Calculated properties

[r2SCAN] triclinic LiAgZnSiSe3Te [P1, triclinic]: electron effective mass m* = 0.20 m0
[MACE-MPA-0 (machine-learned potential)] rhombohedral PbB2HfS6 [R-3, rhombohedral]: C44 = 19.50 GPa, νH = 0.322, polycrystalline longitudinal elastic wave velocity vl = 4.352 km/s, transverse sound velocity vt of the polycrystalline aggregate = 2.228 km/s, ΘD (elastic) = 265.3 K
[r2SCAN] InAl4P4Sb [R3m]: mass density = 3.356 g/cm^3, avg. NN distance rNN = 2.415 Å, unit cell dimension a = 4.027 Å, c = 49.51 Å, mean distance d_avg of the 4 nearest atoms from the Sb site = 2.587 Å
[PBEsol] cubic HfAuAl [F-43m, cubic] (remark: doubtful): static relative permittivity = 24.6
[TM] cubic YZn3 [Pm-3m, cubic]: ΔEf = -0.17 eV atom⁻¹ [experiment: YZn3 (Pnma): formation enthalpy = -158.2 kJ/mol (powder, 298 K, zinc vapour pressure by dew point)]
[PBEsol] orthorhombic TiTa2Pt [Ama2, orthorhombic]: ΔEf = -0.55 eV atom⁻¹
[PBEsol] cubic Zr4GaN3 [Pm-3m, cubic]: ΔEf = -1.13 eV atom⁻¹
[rev-vdW-DF2] tetragonal Sn3Ge2C [I-4m2, tetragonal]: electronic density of states near the Fermi level (within about 0.2 eV) = 0.161 states/eV per atom, G_VRH = 31.49 GPa, modulus of elasticity (Hill average) = 79.39 GPa, C11 = 98.13 GPa, C12 = 31.47 GPa, C13 = 37.91 GPa